Ba2TiSnO6 (C2/m), on the lattice of Ba2PbSnO6
functional: HSE
calculated bandgap: 3.43 eV

LaSrPdAg (Amm2, orthorhombic)
functional: HSE
calculated bandgap: 0.00 eV

Ag3SbO4 (P-43n, cubic)
functional: BEEF-vdW
calculated bandgap: 0.00 eV

AgZnVO4 (I-4, tetragonal)
functional: TASK
calculated bandgap: 2.91 eV

MgSn4SeTe4 (I4mm)
functional: HISS
calculated bandgap: 0.25 eV

beta-molybdenum digermanide, uniaxial strain ∥ [001]: -1.6%
functional: HSE
calculated bandgap: 0.00 eV
experimental value: unstrained MoGe2 (phase not stated): band gap = 0 eV (metallic, no gap)

KLi2Sb (R3m)
functional: M08-HX
calculated bandgap: 2.32 eV

Rb2KInI3Br (Pm, monoclinic)
functional: GGA-PBEsol
calculated bandgap: 2.80 eV

FrAuSe (Cmcm)
functional: HSE
calculated bandgap: 2.20 eV

MoSSe (Cm)
functional: GW (G0W0 from HSE06)
calculated bandgap: 1.44 eV
experimental value: MoSSe (P3m1): band gap = 1.96 eV (film, 1 layer, 13 K, scanning tunnelling spectroscopy)

Ca3MgPAsI2 (Pm, monoclinic)
functional: HISS+SOC
calculated bandgap: 2.33 eV

ordered In0.5Ga0.5S (Pmn21, orthorhombic), uniaxial strain ∥ [010]: -0.8%
functional: TM
calculated bandgap: 2.14 eV

ordered Mg0.5Zn0.5S (R-3m, rhombohedral)
functional: HSE
calculated bandgap: 2.97 eV

BiPS (P1, triclinic)
functional: RS-DDH
remark: doubtful: the cells may differ in a second way, such as a distortion that only some of them made, so their differences needn't come from the stated change
calculated bandgap: 0.83 eV

LaMn2Ge2N (Cmmm, orthorhombic), (001) plane strained biaxially by +1%
functional: HSE
calculated bandgap: 0.00 eV

ordered Mg0.2Cd0.8S0.4Se0.6 (Imm2, orthorhombic), (001) plane strained biaxially by -3%
functional: TM
calculated bandgap: 1.11 eV

Ca3ZnN2O (P4/mmm, tetragonal)
functional: revM06
calculated bandgap: 3.00 eV

BaO3 (Aea2), at 5 GPa
functional: PBE0+SOC
calculated bandgap: 5.67 eV

SrMoF6 (P312, trigonal)
functional: HSE
calculated bandgap: 2.28 eV

CaAg4Sb2 (R-3m, rhombohedral)
functional: rSCAN
calculated bandgap: 0.00 eV

Na2CaHfTe4 (P2/m), at 2 GPa
functional: HSE
calculated bandgap: 0.77 eV

Nb5WC3N3 (P3m1, trigonal)
functional: GGA-PBEsol
calculated bandgap: 0.00 eV

HfNbCu2Si4 (P4mm)
functional: GGA-PBEsol
calculated bandgap: 0.00 eV

2H-tungsten disulfide, ε = +2.25% along [11-20], all other strain components zero
functional: HSE06+D3(BJ)
calculated bandgap: 1.41 eV
experimental value: unstrained WS2 (2H, P63/mmc): band gap = 1.35 eV (bulk)

ordered In0.375Ga0.625Se0.625S0.375 (P3m1, trigonal)
functional: r2SCAN+D3(BJ)
calculated bandgap: 1.27 eV

bct silicon (I4/mmm, tetragonal), uniaxial strain ∥ [001]: +0.75%
functional: HSE
calculated bandgap: 0.77 eV
experimental value: unstrained Si (diamond, Fd-3m): band gap = 1.11 eV (298 K)

Te2As2Se (C2/m)
functional: GW (G0W0 from r2SCAN)
calculated bandgap: 0.77 eV
experimental value: Te2As2Se (amorphous): optical gap = 1.2 eV (absorption gap extrapolated to 0 K)

SiCN2 (Pmn21)
functional: HSE
calculated bandgap: 2.77 eV

TaCu2In (Fm-3m), +3% biaxial strain in the (110) plane, other dimensions held
functional: GGA-PBEsol
calculated bandgap: 0.00 eV

Fe7Ga (I4/mmm), +3% biaxial strain in the (110) plane, other dimensions held
functional: OFR2
calculated bandgap: 0.00 eV

silver indium telluride (I-42d, tetragonal)
functional: HSE
calculated bandgap: 0.98 eV
experimental value: band gap = 0.96 eV

CaMgLa2 (Pmm2, orthorhombic)
functional: HSE
calculated bandgap: 0.00 eV